DFT results

Formula	Space group	System	Method	Computed band gap E<sub>g</sub> [eV]	lab value
MgCdZn2TeSe3	Cm	+0.75% shear strain between [010] and [001]	DFT (LDA)	1.03	-
LaPtGe	Fdd2	-	hybrid DFT (HSE06)	0.00	LaPtGe (I41md): band gap 0 eV (a metal, no gap)
PbCd<sub>4</sub>Se<sub>5</sub>	Imm2	-	revM06	3.25	-
wurtzite GaAs	P63mc	-1.5% biaxial strain in the (11-20) plane	DFT (r2SCAN)	0.93	unstrained GaAs (F-43m): band gap 1.4 eV (300 K)
HfPt<sub>3</sub>S<sub>8</sub>	P-3m1	+3% equibiaxial strain in (0001)	DFT-PBEsol	0.24	-
F	R-3m	under 3 GPa	rVV10	1.46	-
Ti<sub>2</sub>Pd<sub>3</sub>	C2/m	-	r2SCAN+D3(BJ)	0.00	-
Sr<sub>2</sub>CuZn	R3m	+2.4% [11-20] uniaxial strain	HSEsol	0.00	-
In2NAs	P3m1	-1.5% biaxial strain in the (10-10) plane	rSCAN	0.00	-
LaInO3	P21/m	-	DFT (LDA)	2.43	-
Pd<sub>5</sub>Co	P4/mmm	with the lattice vectors of Rh<sub>5</sub>Co	DFT (r2SCAN)	0.00	-
TaSe<sub>2</sub>	R-3m	+1.12% shear, axes [1-100] and [11-20]	optB88-vdW	0.00	unstrained TaSe2 (P63/mmc): band gap 0 eV (a metal, no gap)